Computed values

Formula & Space group & Case & Method & Remark & Result & expt. \\
\hline
wolframite-type scandium niobate & - & uniaxial strain ∥ [001]: -1% & HISS & - & calculated lowest direct band-gap energy E$_{dir}$ 6.171 eV; strain energy 0.861 meV per atom; stress along the uniaxial loading direction (positive for tension) -2.402 GPa & unstrained ScNbO4 (monoclinic wolframite-type, P2/c): band gap = 4.8 eV (powder, UV-vis diffuse reflectance) \\
monoclinic GaAl$_{3}$As$_{2}$BiSb & Cm, no. 8 & - & DFT-HSE06 & - & enthalpy of mixing ΔH$_{mix}$ from the Cm end members GaAl$_{3}$As$_{2}$Sb$_{2}$ and GaAl$_{3}$As$_{2}$Bi$_{2}$ 1.695 meV per atom & - \\
MoAs2 & Fd-3m & - & DFT-HSE06 & - & volume per atom 51.4 Å^3/atom & MoAs2 (C2): volume = 16.77 Å³/atom (diffraction) \\
orthorhombic TiWAl & Fmm2, no. 42 & - & HISS & - & calculated E$_{g}$ 0.00 eV & - \\
orthorhombic Pb$_{3}$O$_{4}$ (red lead) & Pbam, no. 55 & (100) in-plane biaxial strain of -1.5% & DFT-r2SCAN & - & total (electronic + ionic) dielectric constant 21.9 & unstrained Pb3O4 (P42/mbc): static permittivity = 20 (powder, 300 K, dielectric measurement) \\
tetragonal TiRhPtAl & I$\bar{4}$m2, no. 119 & - & PET-OMat-S (machine-learned potential) & - & bulk modulus B 187 GPa & - \\
Cr2AlB & P63/mmc & +1.6% uniaxial strain along [11-20], other dimensions held & DFT-r2SCAN & - & calculated E$_{g}$ 0.00 eV & - \\
HgSnSe & Cmme & at 6 GPa & AM05 & - & density of states within about 0.2 eV of the Fermi energy 0.144 states/eV per atom & - \\
tetragonal Cs$_{2}$Mg$_{2}$PBi & P4mm, no. 99 & - & DFT (LDA) & - & volume per atom 31.1 Å^3/atom & - \\
ferroelectric orthorhombic hafnium oxide & - & shear strain of +1.2% between the [100] and [010] directions & DFT-PBEsol & - & calculated lowest direct band-gap energy E$_{dir}$ 4.558 eV & unstrained HfO2 (phase not stated): smallest direct gap = 5.9 eV \\
RuO2 & P42/mnm & +3% biaxial strain in the (110) plane & MS1 & - & volume per atom 11.0 Å^3/atom & unstrained RuO2 (P42/mnm): volume = 10.45 Å³/atom (diffraction) \\
monoclinic TlAlSSe & Pm, no. 6 & - & HSE06+D3(BJ) & - & electron band mass 0.29 m_0 & - \\
tetragonal MoCuNi$_{2}$ & I4/mmm, no. 139 & - & DFT-PBEsol & - & density of states within about 0.2 eV of the Fermi energy 1.109 states/eV per atom; average band velocity magnitude at E$_{F}$ 1.953 10⁵ m/s; modulus of rigidity (Hill average) 72.23 GPa; E$_{VRH}$ 196.9 GPa; stiffness matrix element C11 282.4 GPa; stiffness matrix element C12 211.1 GPa & - \\
CaMgSn2O6 & R3 & - & HSEsol & doubtful: it includes the strain energy of another functional's geometry & enthalpy of mixing ΔH$_{mix}$ from the R$\bar{3}$ end members CaSnO$_{3}$ and MgSnO$_{3}$ 14.94 meV per atom & - \\
W4VRu & P4/mmm & - & DFT-r2SCAN & - & ρ × λ parallel to the c axis 16.31 10⁻¹⁶ Ω m² & - \\
monoclinic C$_{6}$N$_{4}$ (tetracyanoethylene) & P2$_{1}$/c, no. 14 & 1.5 GPa & r²SCAN+D3(BJ) & without LO-TO splitting & highest-frequency Γ mode without LO–TO splitting 2341 cm^-1 & - \\